Simulation summary

Formula & Space group & System & measured & Theory & Calculated VBM–CBM gap [eV] \\
\hline
HfNbF6 & Fm-3m & +1% biaxial strain in the (111) plane, other dimensions held & - & DFT (PBEsol) & 0.0 \\
Al4CO4 & Cmc21 & -1% biaxial strain in the (001) plane & - & HSE06 hybrid DFT & 5.2 \\
Pd$_2$Sc$_7$Te$_2$ & Imm2 & - & - & HSE06 hybrid DFT & 0.0 \\
HfMoZr4N6 & Pm & +1.2% uniaxial strain along [001] & - & HSE06 hybrid DFT & 0.0 \\
mercurous iodide & I4/mmm & -3% equibiaxial strain in (001) & HgI (I4/mmm): band gap = 2.37 eV (at 300 K, by optical absorption, on a single crystal) & HSE06+D3 & 2.2 \\
SnAgSb & P3m1 & - & - & HSE12s & 0.0 \\
FeB & Pnma & spins parallel & FeB (Pnma): band gap = 0 eV (a metal, no gap) & MS1 & 0.0 \\
TaHfTiSe$_6$ & P3m1 & - & - & r2SCAN meta-GGA & 0.0 \\
GaAlLi$_2$Se$_4$ & I$\bar{4}$ & - & - & PBEsol+SOC & 2.4 \\
Cd2LuPt & Cmcm & - & - & HSE06 hybrid DFT & 0.0 \\
delta-AuSn & P63/mmc & +2% biaxial strain in the (0001) plane, other dimensions held & unstrained AuSn (B8_1, P63/mmc): band gap = 0 eV (a metal, no gap) & HSEsol & 0.0 \\
GeBr3 & R-3 & on the lattice of GeI3 & - & DD-RSH-CAM & 6.0 \\
Mg$_3$STe$_2$ & Imm2 & - & - & evGW@r2SCAN & 3.9 \\
Fr2HfH6 & P-3m1 & - & - & RS-DDH & 4.1 \\
InSbSSe2 & P3m1 & - & - & r2SCAN+D3(BJ) & 0.6 \\
AlNaSiSe$_4$ & I$\bar{4}$ & - & - & r2SCAN meta-GGA & 3.5 \\
rock-salt InP & Fm-3m & -1.5% biaxial strain in the (001) plane, other dimensions held & unstrained InP (sphalerite, F-43m): band gap = 1.35 eV (at Γ) & HSE06 hybrid DFT & 0.0 \\
OsN3O3Br & P63mc & - & - & r2SCAN+D3(BJ) & 1.3 \\
Zn$_2$MgO$_3$ & P$\bar{3}$m1 & +0.8% equibiaxial strain in (0001) & Zn2MgO3 (alloy, P63mc): band gap = 3.99 eV (film, optical transmission) & r2SCAN meta-GGA & 2.2 \\
lead telluride & F$\bar{4}$3m & constrained to the HgTe lattice & unstrained PbTe (Fm-3m): band gap = 0.3 eV (approximate) & DFT-LDA & 0.0 \\
CrZn$_3$O$_6$ & R3 & - & - & HSE06 hybrid DFT & 1.6 \\
RbCsBr$_2$Cl$_4$ & R$\bar{3}$m & - & - & DD-r2SCANH & 5.2 \\
In$_4$NAsSb$_2$ & P3m1 & - & - & vdW-DF2 & 0.0 \\
B$_2$PAs & P3m1 & +1.2% equibiaxial strain in (0001) & - & GW (G0W0 from PBE) & 1.6 \\